PBEsol gives YCuSTe (R-3m) an E_form of -1.14 eV/atom.
TM gives ZnLi4N2 (R-3m, rhombohedral) a direction-averaged hole mass m_h (harmonic mean) of 1.194 m_0.
PBEsol gives GaInHf4N2 (P-6m2, hexagonal) (remark: without LO-TO splitting) an ω_max(Γ) of 544 1/cm.
PET-MAD-S 1.6 (machine-learned potential) predicts that Hg2Cd2SSe3 (Pm, monoclinic) has a compression modulus of 49 GPa.
r2SCAN gives Al3Ga2P3As2 (Imm2, orthorhombic) a static ε_r of 10.6.
r²SCAN+SOC predicts that ZnTi2Ge3 (Amm2, orthorhombic) (biaxially strained by +1% in the (100) plane) has a DOS within ~0.2 eV of E_F of 0.474 states/eV per atom, a strain energy of 1.931 meV/atom and an average in-plane stress (tensile positive) of 1.911 GPa.
HSE06 predicts that ZnCd3S4 (P-43m, cubic) (under 1.5 GPa pressure) has a theoretical smallest direct gap of 2.229 eV.
r2SCAN gives Ag3CuCl4 (I-42m) a volume per atom of 24.6 Å³/atom.
r2SCAN gives CoSbS (Pca2_1, orthorhombic) a highest Gamma-point phonon wavenumber of the calculated cell of 370.6 1/cm.
MACE-MPA-0 (machine-learned potential) predicts that CdCa2O3 (Immm, orthorhombic) has a volume per atom of 14.9 Å³/atom.
Measurements on Pd2B (anti-CaCl2 type, Pnnm) find a density of 9.93 g/cm³ (calculated from lattice constants, X-ray). r2SCAN gives Pd2B (I4/mcm, tetragonal) a ρ_calc of 10.55 g/cm3, a mean nearest-neighbour distance of 2.327 Å, a lattice constant a of 5.386 Å, a length of lattice vector c of 4.854 Å and an avg. NN distance at the Pd site (15 neighbors) of 2.727 Å.
PBEsol predicts that HgRb2F6 (Fm-3m, cubic) has a lowest optical phonon frequency at Γ (imaginary shown as negative) of 46.93 1/cm.
LAK predicts that La4P3Se (I4/mmm) has an E_form of -1.97 eV/atom.
r2SCAN predicts that HgNa2SiS4 (I-42m, tetragonal) (in the unit cell of Na2HgSiSe4) has a lowest optical phonon frequency at Γ (imaginary shown as negative) of 45.22 1/cm.
PBEsol predicts that Pb2PtCaO6 (Cmmm, orthorhombic) has an isotropic shear modulus μ (Hill approximation) of 47.89 GPa, an aggregate Young's modulus Y (VRH) of 126.7 GPa, a ν_H of 0.323, a longitudinal wave speed c_L in a polycrystal of 4.572 km s⁻¹, a transverse acoustic velocity v_T in polycrystalline form of 2.339 km s⁻¹ and a θ_D from the mean sound velocity of 322.6 K.
In the lab, unstrained Cu3SbS4 (I-42m) shows a volume of 19.49 Å³/atom (diffraction). r²SCAN+SOC predicts that famatinite Cu3SbS4 (I-42m) (+0.8% biaxial strain in the (100) plane) has a volume per atom of 19.5 Å³/atom.
r²SCAN+D3(BJ) gives Hf2SnSSe5 (P3m1) (+0.8% uniaxial strain along [11-20]) an average transverse strain of -0.167 %.
Experimentally, unstrained PbSe (rocksalt, Fm-3m) has a smallest direct gap of 0.29 eV (300 K). HSE06 predicts that rocksalt PbSe (Fm-3m, cubic) (biaxially strained by +2.4% in the (110) plane) has a theoretical smallest direct gap of 0.856 eV, a strain energy of 9.611 meV/atom and an average in-plane stress (tensile positive) of 2.110 GPa.
r2SCAN predicts that Ca3AsFBr2 (P4/mmm, tetragonal) has an E_form of -2.31 eV/atom.
As measured, GaInCu2Se2S2 (alloy, I-42d) has a band gap of 1.56 eV (nanostructure, 295 K, optical absorption). LDA predicts that GaInCu2Se2S2 (Fmm2, orthorhombic) (remark: doubtful: the gap is so narrow that the bands may be crossed or inverted) has a theoretical band gap of 0.06 eV.
LDA predicts that Al2GaInSb4 (P-4m2, tetragonal) has a θ_D from the mean sound velocity of 258.9 K.
HSE06 predicts that LuLaMgSiO6 (R3, rhombohedral) (remark: doubtful: it includes the strain energy of another functional's geometry) has an energy of mixing ΔE_mix (reference states: MgLa2SiO6 and MgLu2SiO6, both in space group R-3) of 20.84 meV/atom.
r2SCAN gives MgSrRb2Sb2 (P-4m2, tetragonal) a volume per atom of 39.9 Å³/atom.
sX-LDA gives PdK2H2 (I4/mmm, tetragonal) a volume per atom of 19.2 Å³/atom.
HSE06+BSE gives NbScO4 (Cmc2_1, orthorhombic) (biaxially strained by +0.8% in the (001) plane) a binding energy of the lowest zero-momentum exciton of 0.546 eV and a 589 nm refractive index with excitonic contributions included of 2.291.
r2SCAN gives GaAlPSb (P2221) an electron effective mass m* of 0.16 m_0.
HSE06 gives Co2MoTa3 (Fmm2, orthorhombic) a lowest optical phonon frequency at Γ (imaginary shown as negative) of 92.59 1/cm.
PBEsol gives MgSr2Ba (Fm-3m, cubic) (remark: doubtful: two programs disagree under PBEsol) an intrinsic resistivity at 300 K of 66.9 uOhm cm.
LMBJ gives ZnMg3O4 (P3m1, trigonal) (under uniaxial strain of +1% in the [0001] direction) a theoretical band gap of 4.04 eV.
r²SCAN+SOC gives Ti2NbZn3 (P4/mmm) a theoretical band gap of 0.00 eV.
SevenNet-l3i5 (machine-learned potential) predicts that GaAl3As3Sb (Cm) (-1.5% biaxial strain in the (100) plane) has a strain energy of 4.266 meV/atom and an average in-plane stress (tensile positive) of -1.841 GPa.
PBEsol+DMFT predicts that Ru2WNbTa2 (Cmmm, orthorhombic) (under 20 GPa pressure) has a theoretical band gap of 0.00 eV.